C8H6ClF3N2O4 (P-1): theory against experiment

### Volume
| source | value | notes |
|---|---|---|
| experiment | 11.54 Å³/atom | 293 K, diffraction |
| r2SCAN+rVV10 | 10.52 Å³/atom | calculated |